First-principles data

| crystal | symmetry | case | theory | remark | result | measured |
|---|---|---|---|---|---|---|
| Ag1 Cr1 O8 Sc1 W1 | I-4m2 | - | B3PW91 | - | calculated electronic band gap 2.1 eV | - |
| Si1 W2(010) | Fddd | t_film = 4.2 Å | HSE | - | D(E) averaged from about 0.2 eV below to about 0.2 eV above E_F 0.390 states/eV per atom | - |
| Ag2 Pd5 Sc1 | I4/mmm | - | GGA-PBEsol | - | G_Hill 59.47 GPa; isotropic Young's modulus in the Voigt–Reuss–Hill (VRH) scheme 158.9 GPa; elastic modulus C11 211.6 GPa; elastic modulus C12 125.7 GPa; elastic modulus C13 143.1 GPa; elastic modulus C33 205.9 GPa | - |
| Mg1 Zn2(001) | C2/c | t_film = 12.1 Å | DFT-LDA | - | D(E) averaged from about 0.2 eV below to about 0.2 eV above E_F 0.270 states/eV per atom | - |
| Ga1 Li1 O6 Si2(001) | C2/c | t_film = 5.0 Å | HISS | doubtful: it includes the strain energy of another functional's geometry | surface energy per unit area 1.5 J/m² | - |
| Bi1 Sn4 Te5 | R-3m | neutral vacant tin site (site 1 of 2), 30-atom simulation cell | GGA-PBEsol | doubtful: it relaxed to a cell whose proportions differ from the given one's by over 8% | D(E) averaged from about 0.4 eV below to about 0.4 eV above E_F 0.288 states/eV per atom | - |
| Co1 Ge1(100) | Pnma | t_film = 8.0 Å | r²SCAN | - | vacuum work function 4.8 eV | - |
| Pt4 Rh1(10-11) | R-3m | t_film = 9.5 Å | HSE | doubtful: it includes the strain energy of another functional's geometry | surface energy per unit area 2.0 J/m² | - |
| Au1 Bi1 O1 S1 | Cmme | - | GGA-PBEsol | - | D(E) averaged from about 0.4 eV below to about 0.4 eV above E_F 0.049 states/eV per atom | - |
| Bi1 O1 P1 Sr4 | I4mm | - | r2SCAN+rVV10 | - | calculated maximum bandgap in the neighbourhood of the Fermi energy 1.395 eV; calculated energy of the lowest unoccupied state relative to the highest occupied state 1.395 eV | - |
| 2H-SnS₂ | P-3m1 | arsenic at the sulfur position, sublattice concentration 1/18 | rev-vdW-DF2 | - | calculated maximum bandgap in the neighbourhood of the Fermi energy 0.573 eV; calculated energy of the lowest unoccupied state relative to the highest occupied state 0.000 eV | undoped SnS2 (P-3m1): band gap = 2.29 eV (300 K, piezoreflectance) |
| Mg1 O7 S2 | P-1 | selenium at the sulfur position (4-fold site), sublattice concentration 1/8 | r2SCAN+rVV10 | - | energy of substitution 3.5 eV | - |
| F2 I1 K1 O2(100) | Pca2₁ | t_film = 8.3 Å | r2SCAN+D4 | - | ionisation energy 6.8 eV | - |
| Mo3 Te8 Ti1 | Pmm2 | neutral fluorine interstitial defect, 24-atom simulation cell | r2SCAN+rVV10 | - | D(E) averaged from about 0.4 eV below to about 0.4 eV above E_F 0.310 states/eV per atom | - |
| FeZn13 | C2/m | Ga substituting for Zn (site 1 of 5), 7.69% Ga | r²SCAN | - | D(E) averaged from about 0.4 eV below to about 0.4 eV above E_F 0.250 states/eV per atom | - |
| HgZn2SSe2 | Cm | - | GGA-PBEsol | - | E_f -0.5 eV atom⁻¹ | - |